First-principles data

Calculations on SnZrI6 (space group R-3) with CAM-B3LYP yield a calculated bandgap of 4.33 eV.

With LDA, we obtain for Zn$_2$SrP$_2$ (space group P$\bar{3}$m1) (at 12 GPa) a calculated bandgap of 0.55 eV. In experiments on Zn2SrP2 (P-3m1) at ambient pressure, the band gap is 1.7 eV (powder, diffuse reflectance).

Calculations on In$_4$Al$_2$PBi$_5$ (space group P3m1) with rVV10 yield a calculated bandgap of 0.00 eV.

Calculations on TaPd2Al (space group P4/mmm) with SCAN+rVV10 yield a calculated bandgap of 0.00 eV.